Simulation summary

crystal  symmetry  case  functional  remark  result  experiment
Ge₄TeF₆  No. 146  -  vdW-DF-C09  doubtful: it includes the strain energy of another functional's geometry  E_f -1.65 eV per atom  -
InB₆Sb₇  No. 146  -  PBEsol  -  volume per atom 19.8 Å3/atom  -
MnRh2Ga  I4/mmm  -  PBEsol+DMFT  -  largest long-lived d-shell local moment in the paramagnetic state 3.898 Bohr magnetons; largest instantaneous d-shell moment m_inst 4.016 Bohr magnetons  -
Al₅GaCo₆  No. 65  -0.5% biaxial strain in the (001) plane  PBEsol  -  volume per atom 11.2 Å3/atom  -
litharge (lead monoxide)  -  +2% uniaxial strain along [110]  PBE0-1/3  -  calculated band gap 3.10 eV  unstrained PbO (tetragonal alpha-PbO (litharge), P4/nmm): band gap = 1.8 eV (single crystal, reflectivity)
In9SnBi2  P4/mmm  -1% biaxial strain in the (001) plane  PET-MAD-S 1.6 (machine-learned potential)  -  volume per atom 27.2 Å3/atom  -
BiBa₂SbO₆  No. 8  -  r2SCAN  -  median energy of optical excitations 6.285 eV  -
ordered Ta₀.₂₅Nb₀.₇₅N  No. 11  -  SevenNet-l3i5 (machine-learned potential)  -  K_0 280 GPa  -
C₈H₃₂N₄O₁₆P₄  No. 82  at 2 GPa  rVV10  -  calculated band gap 5.33 eV  -
scheelite-type LuVO4  I41/a  +1.6% biaxial strain in the (001) plane  HSE06  -  a-axis lattice constant 5.062 angstrom; lattice parameter c 10.92 angstrom; D_calc 6.884 g/cc; nearest-neighbor distance averaged over all atoms 1.823 angstrom; minimum first-shell distance around Lu 2.345 angstrom; longest Lu–neighbour distance in the first coordination sphere 2.364 angstrom  unstrained LuVO4 (zircon type, I41/amd): density = 6.23 g/cm³
InPdZrLi  No. 215  -  PBEsol  -  volume per atom 17.1 Å3/atom  -
HfFeAs  P-62m  -  HSE06  not the ground state  magnetic moment 0.88 Bohr magnetons per atom  -
strontium gallate  No. 62  on the lattice of CaGa2O4  r2SCAN  -  nearest-neighbor distance averaged over all atoms 2.034 angstrom; mean bond length between the Sr site and its 8 nearest neighbours 2.475 angstrom  -
NbW6Al  R-3m  -  PET-OMat-S (machine-learned potential)  -  lowest Γ-point phonon frequency excluding acoustic modes (imaginary reported as negative) 101.9 cm⁻¹  -
Ba2Sc2O5  C2/m  -  vdW-DF2  -  calculated band gap 3.69 eV  -
ordered W₀.₅Mo₀.₅O₃  No. 160  -  mTASK  -  calculated lowest direct band-gap energy E_dir 2.977 eV  -
In4Ga2Te3Se3  P3m1  -2.4% biaxial strain in the (0001) plane  r²SCAN+D3(BJ)  -  strain energy E_s 10.08 meV/atom; average in-plane stress (tensile positive) -2.231 GPa  -
Ba4CaTe5  R-3m  -  HSE06  -  calculated band gap 2.23 eV  -
AgPd₅  No. 12  -  EAM (force field)  -  volume per atom 15.0 Å3/atom  -
Ru₃Mo  No. 25  +2% uniaxial strain along [010]  HSE06  -  electronic density of states near the Fermi level (within about 0.2 eV) 0.646 states/eV per atom; average v_F 6.440 10⁵ m/s  -
Al₃B₃Sb₄As₂  No. 156  -1.6% biaxial strain in the (0001) plane  HSE06  -  volume per atom 21.1 Å3/atom  -
CuPt₃Co₃  No. 8  -  PBEsol  -  a-axis lattice constant 8.680 angstrom; unit-cell parameter b 2.662 angstrom; lattice parameter c 7.770 angstrom; D_calc 15.32 g/cc; nearest-neighbor distance averaged over all atoms 2.547 angstrom; lattice parameter β (conventional cell) 94.68 °  -
TiWO₄  No. 109  -  PET-MAD-S 1.6 (machine-learned potential)  -  lowest Γ-point phonon frequency excluding acoustic modes (imaginary reported as negative) 122.6 cm⁻¹  -
BiInKCs  No. 160  -  HSE12  -  m_e* 0.41 m₀  -